First-principles data

Ba2Sr2Mg4SiGe3 (I4mm, #107) | DFT (r2SCAN) | ΔH_f -0.59 eV per atom
eta-Ti3N2 (R-3m), at 5 GPa | DFT (PBEsol) | volume per atom 10.7 A^3/atom
rock-salt ZrO | DFT (r2SCAN) | crystal density 7.434 g/cm3 | average nearest-neighbour interatomic distance 2.288 Å | unit-cell parameter a 4.576 Å | O-site bond length averaged over the 6 nearest neighbours 2.288 Å; vs measured: a = 4.62 Å (diffraction)
hafnium zirconium oxide (Hf3ZrO8) (P-4m2, #115), -2.25% isotropic strain within the (100) plane | DFT (PBEsol) | lowest zone-centre optic mode frequency (negative when imaginary) 20.91 cm^-1
C15 MgZn2 (Fd-3m) | DFT (PBEsol) | mean density of states in a window of roughly ±0.2 eV centred on E_F 0.230 states/eV per atom | orientationally averaged unscreened plasma frequency 6.350 eV | orientationally averaged ρλ figure of merit 14.70 10⁻¹⁶ Ω m²
lithium rhodium antimonide (Li2RhSb) (F-43m, #216) | rev-vdW-DF2 | volume per atom 15.9 A^3/atom
In4Al2N3Sb3 (P3m1, #156) | DFT (r2SCAN) | crystal density 5.657 g/cm3 | average nearest-neighbour interatomic distance 2.286 Å | unit-cell parameter a 3.931 Å | c 20.20 Å | N-site bond length averaged over the 4 nearest neighbours 2.264 Å
PbMg4Te2Se3 (Cm, #8) | hybrid DFT (HSE06) | ΔH_f -1.05 eV per atom
In5PAsSb3 (R3m, #160) | PET-OMat-S (machine-learned potential) | volume per atom 33.1 A^3/atom
lithium zinc bromide (Li2ZnBr4) (P-42m, #111) | hybrid DFT (HSE06) | theoretical VBM–CBM gap 5.00 eV
intermetallic SrLaPdIn (F-43m, #216) | HSE12s | theoretical VBM–CBM gap 0.00 eV
lanthanum copper antimonide (LaCuSb) (P-6m2, #187), lattice parameters set to LaPtSb values | hybrid DFT (HSE06) | theoretical VBM–CBM gap 0.00 eV